Crystal; Space group; Case; Theory; Remark; Result; observed
silver cadmium zirconium sulfide (Ag2CdZrS4); No. 121; (100) in-plane biaxial strain of -1.5%; r2SCAN; -; "E(ε) − E(0) 1.234 meV per atom; average in-plane stress (tensile positive) -0.535 GPa"; -
copper cadmium aluminum sulfide (CuCdAlS3); No. 8; -; SevenNet-0 (machine-learned potential); -; formation energy per atom -0.74 eV per atom; -
magnesium aluminum hafnium nitride (MgAl2HfN4); No. 10; -; HSE06; -; electron band mass 0.36 m0; -
MgGeTe2; R-3m; -; PET-OMat-S (machine-learned potential); -; "C44 29.39 GPa; Poisson's ratio (Voigt–Reuss–Hill average) 0.260; polycrystalline longitudinal sound velocity 3.907 km s⁻¹; polycrystalline shear wave velocity 2.225 km s⁻¹; θD from elastic constants 245.1 K"; -
magnesium scandium telluride (MgSc2Te4); No. 166; -; HSE06+D3; -; lowest Γ-point phonon frequency excluding acoustic modes (imaginary reported as negative) 35.91 cm⁻¹; -
potassium indium selenide (KInSe2); No. 164; -; r2SCAN; -; volume per atom 27.4 Å3/atom; KInSe2 (C2/c): volume 31.17 Å³/atom (diffraction)
BaPdAu2; R-3m; -; BEEF-vdW; -; volume per atom 26.8 Å3/atom; -
Si4C3Ge; No. 25; at 12 GPa; v2-sregTM; -; density of states N(E) averaged over approximately EF ± 0.2 eV 0.096 states/eV per atom; -
monoclinic gallium oxide; -; under uniaxial strain of -1% in the [010] direction; PBE0; -; calculated energy gap 4.93 eV; unstrained Ga2O3 (C2/m): band gap 4.8 eV
Cu2SrSiS4; No. 121; -; PBEsol; -; "lowest Γ-point phonon frequency excluding acoustic modes (imaginary reported as negative) 60.70 cm⁻¹; average high-frequency dielectric constant 7.426; polarization-averaged long-wavelength refractive index 2.725"; -
CuAg2SiTe4; No. 121; under uniaxial strain of +2% in the [001] direction; r²SCAN-L; -; density of states N(E) averaged over approximately EF ± 0.2 eV 0.502 states/eV per atom; -
In3As2P; No. 119; -; LDA; without LO-TO splitting; ω_max(Γ) 305 cm⁻¹; -